Zr4CuGaC2 (P-6m2) (on the lattice of Ti4CuGaC2) was studied in HSE12, where its density of states within about 0.2 eV of the Fermi level equals 0.284 states/eV per atom.

Within MACE-MPA-0 (machine-learned potential), Y2Rh3Cu (R-3m) is found to have a volume of 17.8 Å³ per atom.

copper(I) selenide (P43212) (with the lattice vectors of Cu2S) was studied in GGA-PBEsol, where its calculated band gap equals 0.21 eV. In experiments on unstrained Cu2Se (α, Fm-3m), the band gap is 1.25 eV.

Zr2AgIn (Cmmm) was studied in r²SCAN, where its density of states within about 0.4 eV of the Fermi level equals 0.756 states/eV per atom and its highest zone-centre vibration of the computed cell equals 183.8 cm⁻¹.

HfO2 (P42/nmc) (at 7.5 GPa) was studied in r²SCAN, where its elastic constant C33 equals 401.3 GPa, its elastic constant C44 equals 45.95 GPa, its Poisson's ratio (Hill average) equals 0.325, its longitudinal speed of sound in a polycrystal equals 5.824 km/s, its transverse speed of sound in a polycrystal equals 2.964 km/s and its elastic Debye temperature equals 450.7 K. In experiments on HfO2 (P21/c) at ambient pressure, the Debye temperature is 484 K (polycrystal, from elastic constants, from sonic-resonance elastic moduli). In experiments on HfO2 (phase not stated) at ambient pressure, the Poisson's ratio is 0.2.

Within SevenNet-0 (machine-learned potential), AgInGa4S4Se4 (P-42m) is found to have a volume of 25.0 Å³ per atom.

Hf2ZrS6 (Cm) was studied in HSE, where its volume equals 22.9 Å³ per atom.

Within PET-OMat-S (machine-learned potential), low-pressure magnesium boron nitride (at a pressure of 4 GPa) is found to have a volume of 12.2 Å³ per atom. Experimentally, Mg3BN3 (P63/mmc) at ambient pressure has a volume of 12.46 Å³/atom (diffraction).

Within HISS, hafnium disulfide (R-3m) is found to have a calculated band gap of 2.09 eV. Experimentally, HfS2 (phase not stated) has a band gap of 1.96 eV (single crystal, 298 K, indirect, E perpendicular to c, optical transmission).

Ge3SeTe2 (Immm) was studied in PET-OMat-S (machine-learned potential), where its shear modulus (Hill average) equals 29.20 GPa, its Young's modulus (Hill average) equals 72.23 GPa, its Poisson's ratio (Hill average) equals 0.237, its longitudinal speed of sound in a polycrystal equals 3.769 km/s, its transverse speed of sound in a polycrystal equals 2.214 km/s and its elastic Debye temperature equals 247.8 K.

ordered InGa0.5Al0.5O3 (P-6m2) (at a pressure of 20 GPa) was studied in PET-OMAD-S (machine-learned potential), where its volume equals 10.3 Å³ per atom.

Within r2SCAN+rVV10, TiMoS2Te2 (P-6m2) is found to have a density of states within about 0.2 eV of the Fermi level of 0.683 states/eV per atom, a spin polarisation near the Fermi level of 25.45 % and a largest spin moment on one atom of 0.114 μB.